Computed values

Task: estimate the GGA-PBEsol result for Sr2CoZnO2Se2 (space group P3m1, trigonal) (remark: not the ground state; doubtful: the cells may be in different spin or electronic states, so their differences needn't come from the stated change; without LO-TO splitting).
Answer: maximum zone-center phonon frequency (no LO-TO splitting) 619 cm^-1

Q: What does MACE-MPA-0 (machine-learned potential) give for CoMn3B2 (space group Fmm2, orthorhombic)?
A: The lowest optical phonon frequency at Γ (imaginary shown as negative) is 165.2 cm^-1.

Q: What does MACE-MPA-0 (machine-learned potential) give for ScNbGa (space group P4/nmm, tetragonal)?
A: The E_form is -0.42 eV/atom.

Q: What does HSE give for CdP2 (space group P-3m1)?
A: The DOS near EF (about ±0.2 eV) is 0.128 states/eV per atom.

Task: estimate the GGA-PBEsol result for SnCdS2 (space group C2, monoclinic) (remark: doubtful).
Answer: mean distance to the closest neighbouring atom 2.588 Å, lattice constant b 4.417 Å and c-axis length 6.605 Å

Q: What does SCAN give for Nb4V2C3 (space group P31m)?
A: The DOS near EF (about ±0.2 eV) is 0.410 states/eV per atom.

Q: What does WC give for SrInAlGe2 (space group P3m1, trigonal)?
A: The theoretical band-gap energy is 0.00 eV.

Q: What does r²SCAN give for In2VAsO8 (space group Amm2, orthorhombic)?
A: The maximum zone-centre vibrational frequency of the computational cell is 939.9 cm^-1 and the excess enthalpy over a mechanical mixture of Cmcm InVO4 and Cmcm InAsO4 is 2.493 meV/atom.

Q: What does GGA-PBEsol give for MgZrIrNi (space group F-43m, cubic)?
A: The cell volume per atom is 15.5 Å3/atom.

Task: estimate the r²SCAN result for MnCo2Zn4 (space group R-3m, rhombohedral) (remark: doubtful: the cells may differ in a second way, such as a distortion that only some of them made, so their differences needn't come from the stated change; without LO-TO splitting).
Answer: maximum zone-center phonon frequency (no LO-TO splitting) 248 cm^-1

Q: What does HSE give for LaSc2Si3 (space group P4/mmm, tetragonal)?
A: The theoretical band-gap energy is 0.00 eV.

Q: What does GGA-PBEsol give for Ti4Pt4Pb3Si (space group Amm2, orthorhombic)?
A: The E_form is -0.62 eV/atom.

Q: What does GGA-PBEsol give for Ba4O3 (space group P-43m) (+3.6% biaxial strain in the (111) plane)?
A: The cell volume per atom is 31.6 Å3/atom.

Task: estimate the N12-SX result for In2Ga2S2TeSe (space group Pm, monoclinic) (remark: doubtful: it includes the strain energy of another functional's geometry).
Answer: excess enthalpy over a mechanical mixture of Pmn21 InGaSSe and Pmn21 InGaSTe 6.857 meV/atom

Task: estimate the GGA-PBEsol result for NaIrSSe (space group R3m, rhombohedral).
Answer: lowest optical phonon frequency at Γ (imaginary shown as negative) 110.4 cm^-1

Task: estimate the GGA-PBEsol result for ordered TaW0.5Mo0.5 (space group F-43m, cubic).
Answer: DOS near EF (about ±0.2 eV) 0.693 states/eV per atom, Fermi velocity averaged over the Fermi surface 6.898 10⁵ m/s, Voigt–Reuss–Hill shear modulus 81.49 GPa, E_VRH 221.0 GPa, elastic stiffness coefficient c11 392.9 GPa and elastic stiffness coefficient c12 187.0 GPa

Task: estimate the GGA-PBEsol result for Na4TlI5 (space group Immm, orthorhombic).
Answer: K0 17 GPa

Q: What does HSE give for CaLaGa4 (space group Imm2)?
A: The theoretical band-gap energy is 0.00 eV.

Q: What does HSE give for SrLaAgAl (space group F-43m, cubic)?
A: The lowest optical phonon frequency at Γ (imaginary shown as negative) is 64.85 cm^-1.

Q: What does GGA-PBEsol give for GaSc2Al2N5 (space group C2)?
A: The total (electronic + ionic) dielectric constant is 11.2.

Measurements on TaSi2 (P6422) find a volume of 14.47 Å³/atom (diffraction).
Task: estimate the LDA result for TaSi2 (space group Cmcm).
Answer: cell volume per atom 14.5 Å3/atom

Q: What does HSE give for K2HfCl4Br2 (space group I4/m, tetragonal) (remark: doubtful: it includes the strain energy of another functional's geometry)?
A: The E_form is -2.01 eV/atom.

Task: estimate the r²SCAN result for Cs2CaI2Cl2 (space group I4/mmm).
Answer: mh* (harmonic average over directions) 1.266 m_e and maximum zone-centre vibrational frequency of the computational cell 251.5 cm^-1

Q: What does r²SCAN give for PtSi2 (space group Cmce, orthorhombic) (in the NiSi2 lattice)?
A: The theoretical band-gap energy is 0.00 eV.